Computed values

Within revPBE, zinc-blende GaP is found to have a theoretical electronic band gap of 1.67 eV. Measurements on GaP (F-43m) find a band gap of 2.25 eV (zincblende, 300 K).

Within PBE, BaCu2Se2 (I4/mmm) (on the lattice of BaCu2S2) is found to have a theoretical electronic band gap of 0.00 eV. Experimentally, unstrained BaCu2Se2 (Pnma) has a band gap of 1.63 eV (diffuse reflectance).

Within LDA, K$_2$AuP (Cmcm) is found to have a theoretical electronic band gap of 0.74 eV.

Within r2SCAN, rock-salt TiC ((001) in-plane biaxial strain of -1.6%) is found to have a theoretical electronic band gap of 0.00 eV.

B$_2$AsBi (P$\bar{4}$m2) was studied in SCAN, where its theoretical electronic band gap equals 0.43 eV.

Within HSE06, hexagonal-diamond Ge (P63/mmc) (at 6 GPa) is found to have a theoretical electronic band gap of 0.52 eV.

ScAgSe2 (P-3m1) (+0.75% biaxial strain in the (0001) plane) was studied in B3LYP, where its theoretical electronic band gap equals 1.75 eV.

Within LDA, HfZrCSi (P4/mmm) is found to have a theoretical electronic band gap of 0.00 eV.

AlBN$_2$ (P3m1) was studied in HSE06@PBE, where its theoretical electronic band gap equals 5.56 eV.

Li$_2$PdGa (F$\bar{4}$3m) was studied in PBEsol, where its theoretical electronic band gap equals 0.00 eV.

GeSi3 (P3m1) (-2% biaxial strain in the (0001) plane) was studied in HSE06@PBE, where its theoretical electronic band gap equals 0.87 eV.

Within revPBE+D3(BJ), CuAu-ordered Ga$_2$AsSb is found to have a theoretical electronic band gap of 0.00 eV. In experiments on GaAs0.5Sb0.5 (alloy, F-43m), the band gap is 0.81 eV.